orthorhombic PtCoGeSi [Pmn21] / MACE-MPA-0 (machine-learned potential) (remark: without LO-TO splitting) / maximum zone-center phonon frequency (no LO-TO splitting) 413 cm-1
hexagonal Mg-Rh compound MgRh5 [P-62m], (0001) in-plane biaxial strain of +1% / r²SCAN (remark: without LO-TO splitting) / maximum zone-center phonon frequency (no LO-TO splitting) 305 cm-1
monoclinic Cu2CoSiS4 [Pc] / r²SCAN (remark: not the ground state; without LO-TO splitting) / maximum zone-center phonon frequency (no LO-TO splitting) 502 cm-1
beta-MoSi2, applied [1-100]–[0001] shear of +1.8% / r²SCAN (remark: without LO-TO splitting) / maximum zone-center phonon frequency (no LO-TO splitting) 419 cm-1 [lab value: unstrained MoSi2 (I4/mmm): highest zone-centre phonon 440 cm⁻¹ (Raman scattering)]
ZnAl2SnP4 [I-42m], on the lattice of ZnAl2SnAs4 / GGA-PBEsol (remark: without LO-TO splitting) / maximum zone-center phonon frequency (no LO-TO splitting) 366 cm-1
rhombohedral ordered Ga0.5Al0.5P [R-3m], (0001) in-plane biaxial strain of +1% / GGA-PBEsol (remark: without LO-TO splitting) / maximum zone-center phonon frequency (no LO-TO splitting) 457 cm-1
trigonal scandium gallium aluminum phosphide (ScGa4AlP6) [P3m1] / r²SCAN (remark: without LO-TO splitting) / maximum zone-center phonon frequency (no LO-TO splitting) 454 cm-1
hexagonal sodium silver gold selenide (Na2AgAuSe2) [P-6m2] / LDA (remark: without LO-TO splitting) / maximum zone-center phonon frequency (no LO-TO splitting) 200 cm-1